Calculated properties

cubic CoSn (space group P2₁3), (2 1 0)-oriented surface, NM calculation
functional: DFT (PBEsol)
surface energy: 1.2 J/m²

tetragonal Ba₂CaWO₆ (space group I4/m)
functional: HSE06 hybrid DFT
theoretical band gap: 4.3 eV
lab value: optical gap = 3.6 eV (at room temperature, from the onset of optical absorption)

rhombohedral MgZrO₃ (space group R-3)
functional: HSE06 hybrid DFT
theoretical band gap: 6.3 eV

trigonal TiNb₃Al₂C₂ (space group P3m1)
functional: the RPA on formation and cohesion (on r²SCAN's orbitals)
cohesive energy by the RPA: 6.42 eV per atom

trigonal Mn₂Fe₃Al₄ (space group P-3m1)
functional: r2SCAN meta-GGA
remark: not an altermagnet
spin polarisation of a current along its best direction: 0.00 %
largest altermagnetic splitting: 0.00 eV
mean altermagnetic splitting: 0.000 eV

monoclinic U₂V₂O₁₁ (space group P2₁/c)
functional: r2SCAN meta-GGA
volume: 16 Å³ per atom
lab value: volume = 15.70 Å³/atom (diffraction)

cubic Pd (space group Fm-3m), NM calculation
functional: r2SCAN meta-GGA
shear modulus: 40.9 GPa
Young's modulus: 114 GPa
lab value: Pd (Fm-3m): shear modulus = 44.1 GPa (polycrystal, 293 K), Young's modulus = 123 GPa (polycrystal, 293 K)

monoclinic C₁₂TeF₁₀ (space group P2₁), (0 1 1)-oriented surface
functional: r²SCAN+D4
surface energy: 0.1 J/m²

orthorhombic Ti₃GeO₈ (space group C222)
functional: r²SCAN+U
volume: 11 Å³ per atom

ζ-Fe2N-type W₂C, compare: mixture
functional: RPBE
volume in RPBE: 12.75 Å³ per atom
formation energy in RPBE: 0.000 eV per atom
lab value: W2C (hexagonal): formation enthalpy = -26.4 kJ/mol (298 K)

2H-SnS2 (space group P-3m1)
functional: r²SCAN+rVV10
volume: 23 Å³ per atom

Na3BeH5 (space group I4/mcm), (100) surface
functional: r2SCAN meta-GGA
surface energy: 0.3 J/m²

rhombohedral Sr₂NiZn (space group R3m)
functional: r²SCAN+rVV10
shear modulus: 11 GPa
Young's modulus: 28 GPa

trigonal Sm₂O₂Se (space group P-3m1)
functional: r2SCAN meta-GGA
shear modulus: 62 GPa
Young's modulus: 157 GPa

tetragonal ScNbO₄ (space group I4₁/a)
functional: r2SCAN meta-GGA
magnetic moment: 0.0 μB per atom

MgTeO4 (space group P2/c)
functional: AFQMC on cohesion (against r²SCAN)
correction by AFQMC to the cohesive energy: -0.05 eV per atom

Sr3Cu2Fe2O5S2 (space group I4/mmm)
functional: HSE06 hybrid DFT
theoretical least direct gap: 2.32 eV

Pb2ZrTiO6 (space group I4mm), (110) surface
functional: r2SCAN meta-GGA
surface energy: 0.9 J/m²

tetragonal CaAl₄ (space group I4/mmm)
functional: r2SCAN meta-GGA
magnetic moment: 0.0 μB per atom

PaMnSi (space group Pnma)
functional: r2SCAN meta-GGA
magnetic moment: 0.0 μB per atom

triclinic Pd₃S₈ (space group P-1)
functional: r2SCAN meta-GGA
formation energy: -0.2 eV per atom

B2 CoAl (space group Pm-3m), (210) surface
functional: r2SCAN meta-GGA
surface energy: 2.7 J/m²

Li4Mn2Si3O10 (space group C2/c)
functional: the RPA on the spins' coupling (on r²SCAN+U's orbitals)
remark: too small to rank the orders
lead of parallel spins by the RPA: -2 meV per magnetic atom

tetragonal Zn₂SnGeP₄ (space group I-4)
functional: r2SCAN meta-GGA
shear modulus: 49 GPa
Young's modulus: 121 GPa

Cu3TiSe4 (space group P-43m)
functional: r2SCAN meta-GGA
volume: 22 Å³ per atom

tetragonal Ba₂YTaO₆ (space group I4/m)
functional: HSE06 hybrid DFT
theoretical band gap: 5.1 eV
lab value: Ba2YTaO6 (Fm-3m): band gap = 4.6 eV (powder, diffuse reflectance)

tetragonal CuFe₂GaTe₄ (space group I-42m)
functional: r²SCAN+rVV10
magnetic moment: 0.0 μB per atom

orthorhombic Sr₂GdCu₃O₇ (space group Pmmm), (0 0 1)-oriented surface
functional: r2SCAN meta-GGA
surface energy: 0.8 J/m²

SrCaAl4O8 (space group P21)
functional: HSE06 hybrid DFT
theoretical band gap: 6.0 eV

tetragonal Fe₈Pt (space group I4/mmm), (1 0 1)-oriented surface
functional: r2SCAN meta-GGA
work function: 4.1 eV

hexagonal In₂Bi (space group P6₃/mmc)
functional: r2SCAN meta-GGA
bulk modulus: 41 GPa

Sc5S2 (space group C2/c)
functional: r2SCAN meta-GGA
shear modulus: 28 GPa
Young's modulus: 75 GPa